Calculated properties

1. Cu2BiSbO4 (space group P21/m): PBE+D4 cell volume per atom 14.5 Å³/atom
2. ScInAlN3 (space group P3m1), on the lattice of ScInGaN3: DFT (PBEsol) static relative permittivity 40.1
3. rock-salt TaC: DFT-LDA density of electronic states g(E) within roughly 0.2 eV on either side of the Fermi level 0.325 states/eV per atom, mean magnitude of the group velocity on the Fermi surface 9.344 10⁵ m/s
4. PdAuSn4Sb4 (space group C222), -1.2% uniaxial strain along [010]: MACE-MPA-0 (machine-learned potential) cell volume per atom 26.1 Å³/atom
5. rhombohedral Sb (space group R-3m), under biaxial strain of -1.2% in the (0001) plane: PET-OMat-S (machine-learned potential) elastic strain energy 2.150 meV per atom, mean in-plane stress (negative in compression) -0.881 GPa
6. NiSi (space group Pmmn): DFT (PBE) ρ_calc 6.160 g/cm3, mean nearest-neighbor separation 2.355 Å, length of lattice vector a 3.019 Å, b-axis length 3.285 Å, unit cell dimension c 4.717 Å, minimum pair distance r_min around Ni sites 2.355 Å [observed: a = 3.027 Å (powder XRD, on the paper's own axes); NiSi (Pnma): density = 5.92 g/cm³]
7. ScTaNi2Ga2 (space group Pmc21): MACE-MPA-0 (machine-learned potential) lowest zone-centre optic mode frequency (negative when imaginary) 44.23 cm⁻¹
8. YScAlN3 (space group Imm2), uniaxial ε_[001] = +2.4%, ε⊥ = 0: DFT (PBEsol) computed smallest direct gap 0.985 eV
9. TaMoN2 (space group P3m1): PET-OMAD-S (machine-learned potential) formation energy per atom -0.87 eV atom⁻¹
10. ordered In0.875Al0.125P0.25As0.75 (space group Pm), at 6 GPa: DFT (PBE) length of lattice vector a 8.339 Å, b-axis length 4.165 Å, unit cell dimension c 11.75 Å, ρ_calc 5.463 g/cm3, mean nearest-neighbor separation 2.511 Å, d_min(In–first shell) 2.503 Å
11. B2 CuZr, under biaxial strain of -1.5% in the (111) plane: PET-OMat-S (machine-learned potential) (remark: without LO-TO splitting) highest optical phonon frequency at Γ 169 cm⁻¹
12. Al2AsNO8 (space group P222): HSE06@PBE computed smallest direct gap 4.863 eV